DFT results

[BLYP] B2 ScRu [Pm-3m]: enthalpy of formation = -0.65 eV/atom [experiment: formation enthalpy = -89 kJ/mol (give or take 0.023, by direct synthesis calorimetry)]
[HSE06] P2Se5 [P2_1/c, no. 14]: unit-cell parameter a = 7.198 Å, unit-cell edge length b = 22.371 Å, unit-cell edge length c = 6.329 Å, β angle = 115.12 °